Calculated properties

formula	space group	system	method	remark	atomic volume [Å³/atom]	experiment
TiMo	Fd-3m	-	LAK	-	17	-
CaCu<sub>2</sub>Zn<sub>2</sub>	I4/mmm	-	DFT-PBEsol	-	17	-
ZnNi<sub>2</sub>Cu<sub>3</sub>	P6/mmm	-	DFT-r2SCAN	-	13	-
orthorhombic tridymite (silica)	C222<sub>1</sub>	under biaxial strain of +0.5% in the (001) plane	Tersoff (force field)	-	16	unstrained SiO2 (C2221): volume = 15.08 Å³/atom (diffraction)
Zn<sub>7</sub>S<sub>3</sub>SeTe<sub>3</sub>	R3m	-	PET-OMat-S (machine-learned potential)	-	25	-
Cu<sub>3</sub>AuIn<sub>8</sub>	Pm-3m	-	DFT-r2SCAN	-	22	-
CoNiGe<sub>4</sub>	R-3m	at a pressure of 5 GPa	DFT-HSE06	-	14	-
coloradoite (mercury telluride)	-	-1% axial strain in the [110] direction	PBEsol+D3(BJ)	-	33	unstrained HgTe (F-43m): volume = 33.50 Å³/atom (diffraction)
Ga<sub>5</sub>N<sub>2</sub>As<sub>2</sub>Sb	R3m	under biaxial strain of +2% in the (0001) plane	DFT-PBEsol	-	19	-
L10 NiFe	P4/mmm	under biaxial strain of +0.5% in the (110) plane	DFT-HSE06	doubtful: it relaxed to a cell whose proportions differ from the given one's by over 8%	12	unstrained NiFe (P4/mmm): volume = 11.49 Å³/atom (diffraction)
MgLaSn	P4/nmm	-	DFT-PBEsol	-	27	-
aluminum chloride (AlCl3)	No. 148	at 3 GPa	DFT (LDA)	-	19	AlCl3 (C2/m) at ambient pressure: volume = 22.09 Å³/atom (diffraction)
KNa<sub>2</sub>ZnH<sub>5</sub>	Immm	under biaxial strain of -0.5% in the (001) plane	DFT-r2SCAN	-	13	-
PbZn<sub>3</sub>SSe<sub>3</sub>	Pmm2	-	DFT-r2SCAN	-	25	-
LiYS<sub>2</sub>	R-3m	-	DFT-r2SCAN	-	20	-
AlBPSb	P3m1	under biaxial strain of +2% in the (0001) plane	DFT-PBEsol	-	20	-
MgBeSe<sub>2</sub>	Cm	-	PET-OMAD-S (machine-learned potential)	-	21	-
Ru2CoAl3	P-3m1	-	AM05	-	13	-
TaNi<sub>2</sub>Si<sub>3</sub>	P-4m2	-	DFT-HSE06	-	14	-
Sr<sub>3</sub>Bi<sub>2</sub>Se<sub>4</sub>Te<sub>2</sub>	R-3m	-	r2SCAN+D3(BJ)	-	32	-
Pt<sub>3</sub>Cd	P4/mmm	-	DFT-HSE06	-	16	-
ScRh<sub>2</sub>NiB	P4/mmm	under biaxial strain of +3% in the (110) plane	DFT-r2SCAN	-	13	-
potassium orthovanadate (K<sub>3</sub>VO<sub>4</sub>)	I-42m	under biaxial strain of -1% in the (001) plane	DFT (LDA)	-	19	unstrained K3VO4 (I-42m): volume = 17.82 Å³/atom (diffraction)
RbNa<sub>2</sub>P	R-3m	-	DFT-PBEsol	-	29	-